Calculated properties

Crystal  Symmetry  Case  Theory  Remark  Result  experimental value
ScMnCl5  C2/c  spins up-down-up-down  DFT (PBEsol)  -  net spin moment 0.0 μB/atom  -
Ba4Al6O12Te  I-43m  -  MACE-MPA-0 (machine-learned potential)  -  aggregate compressional wave velocity VP 6.011 km/s; shear sound speed (polycrystalline) 3.254 km/s; elastic Debye temperature θD 398.8 K  -
C6H4N2Se  P21/c  -  r2SCAN+D3(BJ)  -  lowest optical-branch frequency at the BZ center (negative for an imaginary mode) 31.58 1/cm  -
Mn6BSi2  P-62m  no spin  r2SCAN-L  -  mean density of states in a window of roughly ±0.2 eV centred on EF 1.774 states/eV per atom  -
TiRh2Al  P4/mmm  -  PET-OMat-S (machine-learned potential)  -  elastic stiffness c11 196.3 GPa; elastic stiffness c12 196.6 GPa; elastic stiffness c13 158.3 GPa; elastic stiffness c33 263.7 GPa; elastic stiffness c44 76.28 GPa  -
CoCuInSb  P2/m  -  SevenNet-0 (machine-learned potential)  without LO-TO splitting  ω_max(Γ) 224 1/cm  -
Zr2S  P63/mmc  at 10 GPa  HSE06 hybrid DFT  -  mean atomic volume 19 Å³ per atom  -
mercury sulfide  P6_3/mmc  -  HSE06+D3(BJ)  -  calculated band gap 0.0 eV  HgS (P3121): band gap 2.0 eV (red form)
silica  P6_222  -1.2% uniaxial strain along [0001]  non-SCC DFTB (tight binding)  -  E_strain 0.557 meV/atom; uniaxial normal stress (compression negative) -1.128 GPa  -
LiAg2BiCl6  R3  -  DFT (PBEsol)  -  electron effective mass m* 0.81 m₀  -
Fe2PdAl2B2  Cmmm  -  DFT (PBEsol)  -  net spin moment 0.3 μB/atom  -
LaAgTiO4  P4/nmm  -  HSE06+BSE  -  n(589 nm) with excitonic effects 2.310  -
Cd6BeS3Te4  R3m  -  r2SCAN meta-GGA  -  directional harmonic mean hole mass ⟨1/mh*⟩⁻¹ 0.300 m₀  -
Sr2Rh4NiP3  P-4m2  +2% biaxial strain in the (100) plane  HSE06 hybrid DFT  -  net spin moment 0.1 μB/atom  -
bct-boron nitride  -  -  DFT (PBEsol)  -  electron effective mass m* 0.43 m₀  -
B2PN  P-6m2  Pmm2 order with 0% unlike pairs  RPA@r2SCAN  -  E − E(Amm2 ordering) 410.4 meV/atom  -
Mn4HgGaC2  P-6m2  no spin  DFT (PBEsol)  -  length of lattice vector a 2.905 Å; lattice parameter c 12.36 Å; theoretical density 9.451 g cm⁻³; average nearest-neighbor distance ⟨dNN⟩ 2.120 Å  -
CdHg3S2Te2  R3m  -  Stillinger-Weber (force field)  -  bulk modulus B0 51 GPa  -
AuAg3  Pmm2  -  HSEsol  doubtful  mean density of states in a window of roughly ±0.2 eV centred on EF 0.249 states/eV per atom; average band velocity magnitude at EF 13.60 10⁵ m/s  -
YScGaN3  Imm2  at 7.5 GPa  DFT-LDA  -  directional harmonic mean hole mass ⟨1/mh*⟩⁻¹ 0.466 m₀  -
TaVS2Se2  R3m  -  PBEsol+DMFT  -  calculated band gap 0.0 eV  -
Zr2GaB  R-3m  -1% biaxial strain in the (11-20) plane  DFT (PBEsol)  -  mean atomic volume 17 Å³ per atom  -
NaCaLuF6  P3  -  DFT (PBEsol)  -  lowest optical-branch frequency at the BZ center (negative for an imaginary mode) 73.10 1/cm  -
PdIn  C2/m  -  DFT-LDA  doubtful: it includes the strain energy of another functional's geometry  formation enthalpy -0.5 eV per atom  PdIn (Pm-3m): formation enthalpy -122.8 kJ/mol (powder, 320 K, liquid-tin solution calorimetry)